First-principles data

Crystal; Space group; System; measured; Functional; Remark; Result
O6SbY3; R3, no. 146; -; -; r2SCAN meta-GGA; -; E_f -3.1 eV per atom
Ta2MnFe3; P63/mmc; (10-10) surface; -; r2SCAN meta-GGA; -; surface formation energy 3.0 J m⁻²
Ag4SiO4; P42/n; -; -; an optimally tuned hybrid with spin-orbit coupling; -; calculated electronic band gap 3.0 eV
ZrNbCu intermetallic; P4/nmm, no. 129; -; -; r2SCAN meta-GGA; -; volume per atom 18 Å3/atom
zinc-blende cadmium selenide; -; (001) surface; -; r2SCAN meta-GGA; may be polar; surface formation energy 1.5 J m⁻²
α-Zn3(PO4)2; C2/c; -; density 3.83 g/cm³ (monoclinic); r2SCAN meta-GGA; -; "ρ 3.83 g/cm^3; formation energy with respect to competing phases -20 meV per atom; cohesive energy per atom 4.74 eV per atom"
La6BiO12; R-3; -; -; r2SCAN meta-GGA; -; "crystal elongation from the Wulff construction 1.04; flatness of the equilibrium crystal habit 1; relative area of the most exposed facet family in the Wulff construction 67 %; average surface energy of the equilibrium crystal shape 0.701 J m⁻²; energy of formation for a particle 5 nanometres in size -3.026 eV per atom; equilibrium crystal shape (ECS) sphericity Ψ 0.88"
CrBe8Si7As12P4; P1; -; -; HSE06 hybrid DFT; -; calculated electronic band gap 1.2 eV
BaTeO3 (barium tellurite); P2_1/m, no. 11; -; volume 18.76 Å³/atom (diffraction); HSE06 hybrid DFT; -; volume per atom 19 Å3/atom
calcium chromium carbide CaCr4C4; I4/m, no. 87; (130) surface; -; r2SCAN meta-GGA; -; workfunction 3.6 eV
strontium lead magnesium oxide Sr3Pb2MgO8; Pm, no. 6; -; -; r2SCAN meta-GGA; -; volume per atom 15 Å3/atom
titanium iridium silicide TiIrSi; Pnma, no. 62; -; -; r2SCAN meta-GGA; -; volume per atom 14 Å3/atom